Formula  Symmetry  System  Method  Cell volume per atom [Å^3/atom]  expt.
In5PAs2Sb2  R3m  -  MACE-MPA-0 (machine-learned potential)  31.5  -
CdZnSSe  P3m1  (11-20) biaxial strain, ε = -1.5%  DFT-PBE  24.6  -
KCu2BN2  I4/mmm  -  DFT (LDA)  11.2  -
Pb3ZnS4  R-3m  -  PBE+D3  23.7  -
Sc2InAlN4  Pmmm  (001) biaxial strain, ε = +0.75%  PET-OMat-S (machine-learned potential)  11.3  -
KLiTe  P4/nmm  (001) biaxial strain, ε = +1%  DFT-PBEsol  29.4  unstrained KLiTe (P4/nmm): volume 30.12 Å³/atom (diffraction)
SnPtSe4  P2/m  -  vdW-DF2  26.8  -
WMo5N6  P-3m1  -  DFT-PBE  10.1  -
Sr2FeCuO6  Fm-3m  -  CHGNet 0.3.0 (machine-learned potential)  11.8  -
Pb2HfTiO6  P4mm  -  MACE-MPA-0 (machine-learned potential)  14.0  -
PtNiAl2  P21  -  SCAN  13.1  -
SmCrB4  Pbam  -  DFT-PBE  10.2  -
Zr2MoN3  P-3m1  +1% biaxial strain in the (0001) plane  PET-OMAD-S (machine-learned potential)  11.2  -
In2Ga2SSe3  R3m  (0001) biaxial strain, ε = +0.8%  PBE+D3(BJ)  26.2  -
Pt2GeSi  Pmc21  (001) biaxial strain, ε = +2%  DFT-PBEsol  15.9  -
TiRuNi2Si8  Cmmm  -  DFT-PBEsol  14.1  -
Ge3Si5  Amm2  -2% biaxial strain in the (100) plane  SevenNet-0 (machine-learned potential)  21.0  -
Sr9Mg2Gd2Si10  C2/m  -  PBE+U  26.9  -
Ge15Si  Pm  at p = 2 GPa  GFN1-xTB (tight binding)  23.5  -
CaAl2HfO6  R32  -  DFT (r2SCAN)  9.8  -
Hg2STe  R-3m  -  DFT-PBE  24.3  -
PbTaO3  Pm-3m  at 20 GPa  DFT (LDA)  11.9  -
HfTiNb2N4  Pmm2  -  DFT-PBEsol  10.4  -
ZrNbN2  P4/mmm  +3.6% biaxial strain in the (001) plane  PW91  12.1  -
SnO2  I-42d  -  DFT-PBEsol  22.0  SnO2 (P42/mnm): volume 11.97 Å³/atom (diffraction)
cubic perovskite CaMoO3  -  -  PET-OMAD-S (machine-learned potential)  12.0  CaMoO3 (Pnma): volume 11.84 Å³/atom (diffraction)
Ga4PAs2Sb  P3m1  -  PET-MAD-S 1.6 (machine-learned potential)  23.6  -
GeSiCSn  Cm  (100) biaxial strain, ε = +1.5%  PET-OMat-S (machine-learned potential)  19.8  -
PtNi3GeSi3  Pm  -  DFT-PBE  13.4  -
La2CH2  I-4m2  at p = 6 GPa  DFT-PBEsol  21.0  -
WMo2  C2/m  -  DFT-PBEsol  15.5  -
AuIn3  I4/mmm  -  DFT-PBEsol  22.3  -